compound, symmetry, system, theory, calculated band gap [eV], lab value
AlBP2, R3m, at 4 GPa, HSE, 1.19, -
Zn5S2SeTe2, R3m, -, r²SCAN, 0.85, -
rhombohedral SnReS4, R3m, -, HSE06+D3(BJ), 0.00, -
half-Heusler NbIrGe, F-43m, -1.5% axial strain in the [111] direction, HSE, 1.29, -
Cr3Si-type Mo3Si, -, lattice parameters set to Ti3Si values, HSE, 0.00, "unstrained Mo3Si (Pm-3n): band gap 0 eV (a metal, no gap)"
Cu2MnGeS2Te2, Fmm2, -, optB88-vdW, 0.00, -
tetragonal FePdP, P4/nmm, -, PBEsol+DMFT, 0.00, -
hexagonal NiGe, P63/mmc, -, HSE, 0.00, -
monoclinic Sc3AsS2Se4, Cm, -, r²SCAN+SOC, 1.05, -
monoclinic Nb2Co2NiAl, P2/m, -, DFT-LDA, 0.00, -
trigonal NaLiGeF6, P312, -, HSE, 8.89, -
orthorhombic Ga3AlPSb3, Amm2, -, HISS, 0.55, -
orthorhombic Ba3SSe2, Immm, -, HSE, 2.89, -
cubic LiH, Fm-3m, -, r²SCAN, 3.64, -
monoclinic Cd3In3P3Se2S, Cm, pressure: 1.5 GPa, GGA-PBEsol, 0.63, -
monoclinic Cd2Ge2AsP3, C2, +2% axial strain in the [100] direction, DD-r²SCANH, 1.29, -
Ba2Y2AsP, Imma, on the lattice of Ba2Sc2AsP, HSE03, 0.00, -
CdZnO2, I41/amd, on the lattice of MgZnO2, GGA-PBEsol, 0.20, -
chalcopyrite ZnSiN2, -, "biaxial ε∥ = +2%, (110) plane", WC, 3.02, -
layered hexagonal MgMoN2, -, -, r²SCAN+D3(BJ), 0.87, -
Cs2NaZnF6, Fm-3m, at 4 GPa, HSEsol, 0.00, -
tetragonal LiBaScP2, I-4m2, -, r²SCAN, 1.09, -
MAX-phase Ti2CGe, -, "biaxial ε∥ = +1.5%, (10-10) plane", HSE, 0.00, "unstrained Ti2CGe (P63/mmc): band gap 0 eV (a metal, no gap)"
cubic MnCoNiCd, F-43m, -, LDA+SOC, 0.00, -
Ba3CaFeRuO9, P3m1, -, HSE, 1.63, -
tetragonal Ti2Au2CuZnAl2, P-4m2, -, HSE, 0.00, -
Mo3Rh, P63/mmc, on the lattice of Ru3Rh, OFR2, 0.00, -
hexagonal HfZr2MoN4, P-6m2, -, HSE, 0.00, -
rhombohedral Ti4NbMo3C4, R3m, -, BEEF-vdW, 0.00, -
Zr2CS MAX phase, -, "biaxial ε∥ = -1.5%, (10-10) plane", HSE03, 0.00, "unstrained Zr2CS (211 MAX phase, hexagonal, P63/mmc): band gap 0 eV (metallic, no gap)"
monoclinic Hg2Ge2P3Sb, C2, lattice parameters set to Cd2Ge2P3Sb values, HSE, 0.26, -
orthorhombic MgHg2Te3, Cmc21, -, HSE, 1.09, -